Computed values

| Compound | Space group | System | Functional | Remark | Result | experimental value |
|---|---|---|---|---|---|---|
| MgCd3Zn2O6 | R3 | neutral point defect Vac_O (site 4 of 4), 24-site supercell, all Δμ = 0 relative to the elemental phases | PBEsol+D3(BJ) | doubtful: it includes the strain energy of another functional's geometry | ΔEf 2.82 eV | - |
| Ga5P2Sb3 | R3m | (11-20) surface, 6.2 Å film | hybrid DFT (HSE06) | - | calculated band gap Eg 0.74 eV | GaP0.40Sb0.60 (alloy, zinc blende, F-43m): band gap 1.04 eV (film, 300 K, spectroscopic ellipsometry) |
| La2H2Cl3I | P3m1 | point defect F_Cl (site 2 of 3), substituted fraction x = 1/12 | rVV10 | - | substitutional energy -1.60 eV | - |
| K2AgAuSeS | Cm | - | DFT (LDA) | - | formation energy per atom -0.72 eV/atom | - |
| In8N7As | Pm | - | DFT (r2SCAN) | - | electronic density of states near the Fermi level (within about 0.4 eV) 0.053 states/eV per atom | - |
| Y5RuIr4(101) slab | P4/mmm | t_film = 13.3 Å | GAM | - | work function φ 3.33 eV | - |
| Ge6SiC(010) slab | Cm | t_film = 3.8 Å | DFT-PBEsol | - | E_vac − E_VBM 4.97 eV | - |
| Sc5GeSe3S2 | Cm | - | DFT (r2SCAN) | - | mean nearest-neighbour (NN) distance of selenium for a coordination number of 4 2.694 angstrom; mean nearest-neighbour (NN) distance of sulfur for a coordination number of 4 2.650 angstrom | - |
| MgZnO2(100) slab | P-4m2 | t_film = 14.6 Å | HISS | - | E_vac − E_VBM 7.15 eV | - |
| SnGe5Si8 | Imm2 | point defect P_Ge (site 3 of 5), substituted fraction x = 1/10 | hybrid DFT (HSE06) | doubtful: the k-mesh, or the interpolation on it, may be too coarse | calculated largest eigenvalue gap in the neighborhood of the Fermi level 0.685 eV | - |
| TbRu2P2 | I4/mmm | (100) surface, 4.0 Å film | HISS | doubtful | magnetic moment per atom 1.21 Bohr magnetons per atom | - |
| RbHgTlCl6 | P312 | - | DFT-PBEsol | - | B0 15 GPa | - |
| TaAs | I41md | Si substituting for As, 1 in 18 | DFT (r2SCAN) | doubtful | substitutional energy 0.75 eV | - |
| HfPdAgAl(110) slab | F-43m | t_film = 13.6 Å | DFT-PBEsol | - | work function φ 4.33 eV | - |
| La2AgCu4Ge3 | P-4m2 | - | HSEsol | - | electronic density of states near the Fermi level (within about 0.4 eV) 0.305 states/eV per atom | - |
| HfZrAs2S2(100) slab | Imm2 | t_film = 5.3 Å | optB88-vdW | doubtful | electronic density of states near the Fermi level (within about 0.2 eV) 0.401 states/eV per atom | - |
| cerium disilicide | I41/amd | point defect Al_Si, substituted fraction x = 1/20 | DFT (r2SCAN) | - | length of lattice vector a 4.108 angstrom; lattice parameter c 14.15 angstrom; mean distance between the dopant and its 3 nearest neighbours 2.396 angstrom; change in cell volume per atom 0.708 % | - |
| ZrNH(110) slab | F-43m | t_film = 8.8 Å | TASK | - | E_vac − E_VBM 4.24 eV | - |
| Al5S8(001) slab | F-43m | t_film = 4.9 Å | SevenNet-0 (machine-learned potential) | - | surface energy γ 0.03 J m-2 | - |
| β-MoB2 | R-3m | In substituting for Mo, 25% In | hybrid DFT (HSE06) | - | electronic density of states near the Fermi level (within about 0.4 eV) 0.224 states/eV per atom | - |
| NbPt4Pd2(110) slab | C2/m | t_film = 10.7 Å | optPBE-vdW | - | electronic density of states near the Fermi level (within about 0.2 eV) 0.712 states/eV per atom | - |
| Sr2AuSb | Fm-3m | (110) surface, 11.0 Å film | hybrid DFT (HSE06) | - | mean distance to the closest neighbouring atom 3.310 angstrom; film thickness (nucleus to nucleus) 8.411 angstrom; closest atom–atom distance 3.266 angstrom | - |
| V3CrPt12 | Im-3m | - | DFT-PBEsol | - | enthalpy of mixing ΔH_mix from the Pm-3m end members VPt3 and CrPt3 -15.35 meV/atom; G_Hill 125.6 GPa; VRH Young's modulus 326.6 GPa; frequency of the highest optical mode at Γ in the computed cell 220.1 cm^-1; ν (Hill average) 0.300; polycrystalline longitudinal sound velocity 4.907 km/s | - |
| Fe10SnSi | C2/m | - | DFT-PBEsol | - | calculated density 8.469 g/cm3; mean distance to the closest neighbouring atom 2.414 angstrom; length of lattice vector a 7.897 angstrom; cell length b 5.957 angstrom; lattice parameter c 6.193 angstrom; interaxial angle β in the conventional cell 108.4 degrees | - |